Q: What does r2SCAN give for V$_8$Au in I4/mmm (-2% biaxial strain parallel to (001)) (remark: without LO-TO splitting)?
A: The top zone-centre optical mode is 349 cm⁻¹.

Task: estimate the r2SCAN result for LaPbO$_2$Br in I4mm.
Answer: electron effective mass m* 0.47 m_e

Q: What does rVV10 give for La$_2$In$_2$Se$_5$S in Cm?
A: The arithmetic mean of the Voigt and Reuss shear moduli is 12.41 GPa, the Young's modulus E in the Hill approximation is 33.54 GPa, the polycrystalline Poisson's ratio ν (Hill average) is 0.352 and the directionally averaged hole effective mass (harmonic mean) is 0.629 m_e.

Task: estimate the r2SCAN result for LiTlZrF$_6$ in P312 (+3% biaxial strain parallel to (0001)) (remark: without LO-TO splitting).
Answer: top zone-centre optical mode 568 cm⁻¹

Q: What does WC give for VW3 in P4/mmm?
A: The cell volume per atom is 15.1 A^3/atom.

Q: What does r2SCAN give for CaScGa in P4/nmm?
A: The cell volume per atom is 26.3 A^3/atom.

Q: What does r2SCAN+SOC give for Cd$_2$SnSiAs$_4$ in I-42m (remark: doubtful: the gap is so narrow that the bands may be crossed or inverted)?
A: The theoretical smallest direct gap is 0.120 eV.

Task: estimate the rev-vdW-DF2 result for zinc-blende CdS in F-43m.
Answer: E$_f$ -0.69 eV/atom
In the lab, it shows a formation enthalpy of -148 kJ/mol (give or take 0.022, at 298 K, by oxide melt solution calorimetry).

Task: estimate the MACE-MPA-0 (machine-learned potential) result for PbGe in P3m1 (remark: without LO-TO splitting).
Answer: top zone-centre optical mode 192 cm⁻¹

Q: What does PET-OMat-S (machine-learned potential) give for MgAuCuSn in F-43m (remark: without LO-TO splitting)?
A: The top zone-centre optical mode is 192 cm⁻¹.

Q: What does optPBE-vdW give for Sr2AlNbO6 in I4/m (remark: doubtful)?
A: The E$_f$ is -3.29 eV/atom.

Task: estimate the vdW-DF2 result for VZn2Ga in P4/mmm.
Answer: incompressibility 90 GPa

Q: What does r2SCAN give for Hf$_3$ZrN$_4$ in Pmm2?
A: The cell volume per atom is 11.7 A^3/atom.

Task: estimate the r2SCAN+rVV10 result for HfMoS$_3$Te in P3m1.
Answer: density of states N(E) averaged over approximately E$_F$ ± 0.2 eV 0.301 states/eV per atom

Q: What does WC give for V$_4$CoAg in P4/mmm (same cell size and shape as Ti$_4$CoAg)?
A: The magnetic moment is 0.55 μB/atom.

Task: estimate the r2SCAN+rVV10 result for MgGa2O4 in Cmcm.
Answer: electron effective mass m* 0.28 m_e

Q: What does LDA give for Li$_2$TaBiO$_6$ in R3 (+0.5% biaxial strain parallel to (0001))?
A: The theoretical E$_{gap}$ is 1.53 eV.

Q: What does r2SCAN+rVV10 give for Sr$_2$CoZnO$_2$Se$_2$ in P3m1 (uniaxially strained by -1.5% along [11-20]) (remark: not the ground state)?
A: The magnetic moment is 0.38 μB/atom.

Q: What does PBEsol give for Zn$_4$SSe$_3$ in P3m1 (-0.5% biaxial strain parallel to (0001))?
A: The lowest ω$_{opt}$(Γ) (< 0 if imaginary) is 42.90 cm⁻¹, the average high-frequency dielectric constant is 6.937 and the n$_∞$ (orientational average) is 2.634.

Task: estimate the SevenNet-0 (machine-learned potential) result for CuPdAg$_4$ in Pmmm.
Answer: arithmetic mean of the Voigt and Reuss shear moduli 19.29 GPa, Young's modulus E in the Hill approximation 54.30 GPa, polycrystalline Poisson's ratio ν (Hill average) 0.408, v$_L$ (polycrystal) 3.514 km s⁻¹, transverse wave speed c$_T$ in a polycrystalline solid 1.388 km s⁻¹ and Debye temperature derived from elastic moduli 183.5 K

Q: What does HSE06 give for MgYNO in Pmc2$_1$?
A: The cell volume per atom is 14.3 A^3/atom.

Task: estimate the PBEsol result for Ba$_2$ZnO$_2$Cl$_2$ in C2/m.
Answer: average high-frequency dielectric constant 3.607 and n$_∞$ (orientational average) 1.899

Task: estimate the PBEsol result for AlSi in P2$_1$/m.
Answer: cell volume per atom 16.2 A^3/atom

Task: estimate the r2SCAN result for Cd$_2$HfSnO$_6$ in R3.
Answer: lowest ω$_{opt}$(Γ) (< 0 if imaginary) 82.97 cm⁻¹, average high-frequency dielectric constant 4.457, n$_∞$ (orientational average) 2.111 and Δn (n$_e$ − n$_o$) -0.056

Task: estimate the r2SCAN+D3(BJ)-ATM result for In$_3$Ga$_2$AlSb$_6$ in C222.
Answer: directionally averaged hole effective mass (harmonic mean) 0.068 m_e

Task: estimate the vdW-DF2 result for KBrCl$_2$ in R-3m.
Answer: Debye temperature derived from elastic moduli 122.0 K

Q: What does MACE-MPA-0 (machine-learned potential) give for LaTi$_2$CoIr in Cmcm?
A: The lowest ω$_{opt}$(Γ) (< 0 if imaginary) is 67.73 cm⁻¹.

Q: What does HSE06+D3 give for TeP2O6F2 in P-3?
A: The cell volume per atom is 14.6 A^3/atom.

Task: estimate the MACE-MPA-0 (machine-learned potential) result for Nb$_4$Mo$_3$Pt in Pmmm (+1.5% biaxial strain parallel to (001)).
Answer: energy relative to the unstrained structure 7.841 meV atom⁻¹ and mean in-plane stress (negative in compression) 4.802 GPa

Task: estimate the HSE06 result for MgP2O6 in P-31m (on the lattice of MgAs2O6).
Answer: theoretical smallest direct gap 6.028 eV

Q: What does LDA give for wurtzite BeO (under +1.8% shear between [11-20] and [0001])?
A: The theoretical smallest direct gap is 7.605 eV.
Experimentally, unstrained BeO (wurtzite, P63mc) has a band gap of 10.6 eV.

Q: What does HSE06 give for Ni$_2$AuIn in P4/mmm?
A: The incompressibility is 157 GPa.